Formula; Symmetry; Case; Theory; Remark; Result; measured
Al6Co; Immm; (010) surface plane, 9.4 Å film; DFT (r2SCAN); -; work function Φ 4.47 eV; -
MgS2SeZn2; P3m1; under +1.5% of biaxial strain in the (0001) plane (on the ordered crystal's own axes); GLLB-SC; -; "theoretical max. energy gap near E_F 2.811 eV; theoretical electronic gap between occupied and empty levels 2.811 eV"; -
CO2Ti2; I-4m2; -; PBE+D3(BJ); -; "unit-cell parameter a 3.274 Å; unit cell dimension c 11.71 Å; density 3.698 g/cc; mean nearest-neighbour distance 1.880 Å; mean interlayer spacing ⟨d⟩ 5.854 Å"; -
Cd3SSeTe; Imm2; (100) surface, 6.6 Å film; DFT (r2SCAN); -; electron affinity χ 4.03 eV; -
MnN2O6; Pa-3; Cr substituting for Mn, 1 in 4; DFT-PBEsol; -; "unit-cell parameter a 7.561 Å; avg. dopant–NN distance (6 neighbors) 1.973 Å; change in cell volume per atom -3.255 %"; -
corundum-type rhodium(III) oxide; -; -; DFT-PBE; doubtful; ΔH_f -0.61 eV/atom; Rh2O3 (phase not stated): formation enthalpy = -0.7939 eV/atom (298 K)
MgO4Sn3; P21/m; -; DFT-PBEsol; -; "unit-cell parameter a 4.398 Å; b-axis lattice constant 3.958 Å; unit cell dimension c 14.21 Å; density 6.028 g/cc; mean nearest-neighbour distance 2.110 Å; β (conventional cell) 98.13 deg"; -
germanium nitride; I-43d; neutral Ge self-interstitial, 28-atom cell; DFT-PBEsol; -; largest host-atom relaxation distance 1.127 Å; -
In; Im-3m; -; PET-MAD-S 1.6 (machine-learned potential); -; average volume per atom 26.4 Å³ per atom; In (I4/mmm): volume = 26.02 Å³/atom (diffraction)
PbSe5Sn4; I4/mmm; (110) surface plane, 6.0 Å film; DFT-PBE; -; electron affinity χ 3.33 eV; -
t-hafnium oxide; -; (100) surface plane, 16.2 Å film; DFT-PBE; -; "mean nearest-neighbour distance 2.049 Å; distance between the top and bottom atomic planes of the slab 14.78 Å; minimum nearest-neighbour distance 2.012 Å"; -
Al3In3N4P2; P3m1; -; DFT-PBE; -; electronic density of states near the Fermi level (within about 0.4 eV) 0.089 states/eV per atom; -
γ-SnF2; P41212; (001) surface, 8.2 Å film; hybrid DFT (HSE06); -; theoretical band gap E_g 4.64 eV; -
I2K4O; I4/mmm; (100) surface plane, 10.7 Å film; DFT-PBE; -; ionisation energy 3.08 eV; -
Nb3MoS8; Cm; -; PBE+D3(BJ); -; ΔH_f -1.15 eV/atom; -
rock-salt NaBr; Fm-3m; (110) surface, 8.4 Å film; AM05; -; electron affinity χ 1.85 eV; NaBr (Fm-3m): electron affinity = 0.4 eV (experimental parameter quoted from the review by Poole et al.)
rock-salt MgSe; Fm-3m; (110) surface, 9.7 Å film; DFT-PBEsol; -; theoretical min. direct gap 0.588 eV; bulk MgSe (zincblende, F-43m): band gap = 4.0 eV
LaScTe3; P3m1; ultrathin sheet, 3 layers; PBE+D3(BJ); -; "mean nearest-neighbour distance 2.884 Å; height difference Δz between the highest and lowest atoms 28.58 Å; mean interlayer spacing ⟨d⟩ 10.58 Å"; -
silver; -; thin (10-10)-oriented layer, about 10 Å thick; DFT-PBEsol; -; "unit-cell parameter a 2.865 Å; b-axis lattice constant 4.695 Å; mean nearest-neighbour distance 2.820 Å; height difference Δz between the highest and lowest atoms 8.078 Å"; -
ordered Cd0.5Zn0.5O; Pmm2; neutral Zn vacancy defect, under +1% of biaxial strain in the (100) plane (on the ordered crystal's own axes), 32-atom cell, from the pure elements; DFT (LDA); doubtful: it includes the strain energy of another functional's geometry; ΔE_f 5.90 eV; -
Ti; P6/mmm; (11-20) surface, 6.8 Å film; DFT-PBE; -; electronic density of states near the Fermi level (within about 0.2 eV) 1.822 states/eV per atom; -
ThCu2; P6/mmm; neutral Th vacancy, 36-atom cell, Cu-rich; PET-MAD-S 1.6 (machine-learned potential); -; ΔE_f 3.23 eV; -
MoSSe; P-3m1; ultrathin sheet, 2 layers; HSE06@PBE; -; theoretical band gap E_g 1.44 eV; MoSSe (P3m1): band gap = 1.96 eV (film, 1 layer, 13 K, scanning tunnelling spectroscopy)
Pd7Se2; P21/c; (010) surface plane, 10.7 Å film; DFT (r2SCAN); -; electronic density of states near the Fermi level (within about 0.2 eV) 0.556 states/eV per atom; -
SnZnSe2; R3m; -; SevenNet-l3i5+D3(BJ) (machine-learned potential); -; compression modulus 31 GPa; -
Ge2IrNiRu2; P-4m2; (001) surface plane, 6.2 Å film; DFT-PBE; -; surface energy σ 1.40 J/m2; -
MgO3Sn2; C2/m; -; PBE+D3(BJ); -; theoretical min. direct gap 1.075 eV; -
ordered Sc0.5Al0.5N; P4/mmm; (110) surface plane, 8.7 Å film; DFT (LDA); doubtful: it includes the strain energy of another functional's geometry; surface energy σ 1.46 J/m2; -
CoCu2Ni; I-4m2; -; RPBE; -; "electronic density of states near the Fermi level (within about 0.4 eV) 1.074 states/eV per atom; DOS spin polarization near E_F -68.01 %; largest on-site spin moment 1.562 μ_B"; -
zinc fluoride; -; thin (001)-oriented layer, about 8 Å thick, with Hg for the outermost Zn; DFT-PBEsol; -; theoretical min. direct gap 2.146 eV; -
Ge3Sn4; C2/m; (001) surface plane, 12.1 Å film; DFT (LDA); -; electronic density of states near the Fermi level (within about 0.2 eV) 0.422 states/eV per atom; -
Br2PtSb2Zr; Pm; ultrathin sheet, 2 layers; rVV10; doubtful: the cells may differ in a second way, such as a distortion that only some of them made, so their differences needn't come from the stated change; cleavage energy 0.00 J/m2; -